DFT results

SCAN run on Zn2STe (R3m) finished: calculated largest E_g near the Fermi energy = 0.711 eV, calculated HOMO-LUMO energy gap ΔE_HL = 0.711 eV; vs experiment: ZnS0.5Te0.5 (alloy): band gap 2.36 eV
PBE+D3(BJ) run on barium tetrafluorostannate (BaSnF₄) (P4/nmm), Ga_{Sn} center, 1 in 4 finished: substitution energy = 1.1 eV
GGA-PBE run on ordered Hf₀.₇₅Zr₀.₂₅O₂ (P2/m), Vac_{Hf}⁰ center (site 2 of 2), 24-atom cell finished: calculated largest E_g near the Fermi energy = 3.123 eV, calculated HOMO-LUMO energy gap ΔE_HL = 0.000 eV
RPBE run on NiFeB₂(100) slab (Pmn2₁), 4.6 Å film (remark: doubtful) finished: electronic DOS in a window of about ±0.2 eV centered on the Fermi energy = 0.466 states/eV per atom
r²SCAN run on NbZrC₂ (R-3m), W_{Nb} center, 1 in 7 finished: a = 3.233 Å, lattice constant c = 15.90 Å, mean dopant-site bond length (CN = 6) = 2.224 Å, ΔV_atom/V_atom = -0.735 %
RPBE run on ZnCu₄(110) slab (I4/m), 4.1 Å film finished: WF = 4.0 eV
GGA-PBE run on ZrTiSi4 (Amm2), (010) surface, 7.2 Å film finished: WF = 4.3 eV
GGA-PBE run on Al₂InAsSb₂(010) slab (Cm), 8.7 Å film finished: ionization potential = 4.9 eV
PBE+D3(BJ) run on TiSeTe (P3m1), 2D slab, 1 layer finished: cleaving energy = 0.6 J/m^2
SevenNet-l3i5 (machine-learned potential) run on iridium monosilicide (IrSi) (P2₁3) finished: formation enthalpy = -0.6 eV/atom; vs experiment: IrSi (Pnma): formation enthalpy -128.8 kJ/mol (powder, high-temperature direct synthesis calorimetry)
PET-OMat-S (machine-learned potential) run on BiGaZr₂(010) slab (Amm2), 7.8 Å film finished: E_surf = 1.3 J/m^2
PET-OMat-S (machine-learned potential) run on Al₃GaB₂As₆ (Cm) finished: formation enthalpy = -0.2 eV/atom
r2SCAN+SOC run on B6N3Sb2P (P31m) finished: average volume per atom = 11 Å³/atom
SevenNet-0 (machine-learned potential) run on KNaSe (F-43m), (110) surface, 7.7 Å film finished: E_surf = 0.2 J/m^2
MACE-MPA-0 (machine-learned potential) run on Ga₄In₂N₃As₃ (P3m1), As_{In}⁰ center (3-fold site), 36-atom cell, from the pure elements finished: defect formation energy = 1.7 eV
GGA-PBE run on NaLaS2 (I41/amd), (110) surface, 8.1 Å film finished: ionization potential = 4.5 eV
rVV10 run on MoW₃Se₄Te₄ (Pm), Mo_{W}⁰ center (next to 2 Se, 4 Te and 2 W), 24-atom cell, from the pure elements finished: defect formation energy = -0.5 eV
HSE06@PBE run on ordered MgS₀.₅Se₀.₅(11-20) slab (R3m), 6.2 Å film finished: calculated direct band gap = 3.675 eV
GGA-PBEsol run on Ni2GeSi (Pmm2) finished: average volume per atom = 12 Å³/atom
GGA-PBE run on AlBNP (P3m1) finished: a = 3.175 Å, lattice constant c = 5.333 Å, ρ = 2.953 g/cm³, mean nearest-neighbor separation = 1.777 Å, shortest interatomic distance d_min = 1.604 Å
optB88-vdW run on AlGa₂As₃(010) slab (Imm2), 6.1 Å film finished: ionization potential = 5.4 eV
r2SCAN+D4 run on BiSbTe₃ (R3m), 2D slab, 3 layers (remark: doubtful) finished: ionization potential = 4.9 eV
HSE03 run on ZrHfSi₂O₈ (I-4m2), Ti_{Si} center (site 1 of 2), 1 in 6 finished: calculated largest E_g near the Fermi energy = 5.713 eV, calculated HOMO-LUMO energy gap ΔE_HL = 5.713 eV
GGA-PBEsol run on HfZr5N6 (C2/m), neutral Zr vacancy (site 2 of 3), 24-atom cell finished: average outward relaxation of the first-neighbor shell around the defect = 0.087 Å, largest displacement of a host atom = 0.090 Å
GGA-PBE run on baddeleyite-type TaNO (remark: doubtful: it includes the strain energy of another functional's geometry) finished: formation enthalpy = -1.9 eV/atom
GGA-PBEsol run on SnCuF₆ (P-1), Pb_{Sn} center, 1 in 4 finished: calculated largest E_g near the Fermi energy = 1.481 eV, calculated HOMO-LUMO energy gap ΔE_HL = 0.000 eV
GGA-PBE run on Si₂CGe (Pmn2₁) finished: electronic DOS in a window of about ±0.4 eV centered on the Fermi energy = 0.099 states/eV per atom
PET-OMat-S+D3(BJ) (machine-learned potential) run on HfPtS4 (C2/m) finished: bulk modulus B_0 = 47 GPa
RPBE run on ε-Fe2N-type tungsten semicarbide finished: electronic DOS in a window of about ±0.4 eV centered on the Fermi energy = 0.562 states/eV per atom
MACE-MPA-0 (machine-learned potential) run on Nb₂LiNaO₆ (R3m) finished: average volume per atom = 13 Å³/atom
GGA-PBEsol run on SnSi2Ge3 (P3m1) finished: formation enthalpy = 0.1 eV/atom
SCAN run on molybdenum dinitride (MoN₂) (P6₃/mmc), Nb_{Mo} center, 1 in 8 finished: calculated largest E_g near the Fermi energy = 0.995 eV, calculated HOMO-LUMO energy gap ΔE_HL = 0.000 eV